Simulation summary

compound  space group  system  functional  remark  result  lab value
IrCo$_{3}$GeSi$_{3}$  R3  -  N12  -  mean atomic volume 11.7 Å^3/atom  -
PdAgO$_{2}$  Pmmm  -  PET-OMAD-S (machine-learned potential)  -  bulk modulus K 129 GPa  -
Sr$_{2}$SeH$_{2}$  I4/mmm  [110], [001] shear strain component = +6.75%  r²SCAN  -  low-frequency dielectric constant 12.8  -
ScSrBaAsO$_{6}$  F$\bar{4}$3m  -  r²SCAN  -  CBM effective mass 0.56 m₀  -
Ru$_{2}$W$_{3}$Ta  Cmm2  -  LDA (VWN)  -  calculated electronic band gap 0.00 eV  -
SnPb$_{3}$Se$_{4}$  Cmmm  keeping the Ca$_{3}$SnSe$_{4}$ lattice  M05-2X  doubtful: the run may have ended in a false, metastable or unconverged electronic or spin state  calculated electronic band gap 0.60 eV  -
FeCrW$_{2}$  Fm$\bar{3}$m  keeping the Ta$_{2}$CrFe lattice  v2-sregTM  -  magnetization M 0.46 Bohr magnetons per atom  -
TlCdSbTe  R3m  -  GGA-PBEsol  -  near-Fermi-level density of states (DOS, window half-width ≈ 0.2 eV) 0.044 states/eV per atom  -
Zn$_{4}$AsPN$_{6}$  Cm  (010)-plane biaxial strain: +1%  r²SCAN  -  low-frequency dielectric constant 10.9  -
Ag$_{3}$CuSr$_{2}$Te$_{4}$  C222  -  revTPSS  doubtful: it includes the strain energy of another functional's geometry  mixing enthalpy with respect to I4/mmm SrAg$_{2}$Te$_{2}$ and I4/mmm SrCu$_{2}$Te$_{2}$ 16.09 meV per atom  -
Zr3GeO8  I-42m  -  PET-OMAD-S (machine-learned potential)  -  mean atomic volume 10.8 Å^3/atom  volume 10.91 Å³/atom (diffraction)
AlAgS$_{2}$  R$\bar{3}$m  -  r²SCAN  -  density ρ 4.218 g/cm3; average nearest-neighbor distance 2.369 Å; lattice parameter a 3.525 Å; unit cell dimension c 21.83 Å; average S-site bond length (4 nearest neighbors) 2.393 Å  AlAgS2 (chalcopyrite, I-42d): density 3.94 g/cm³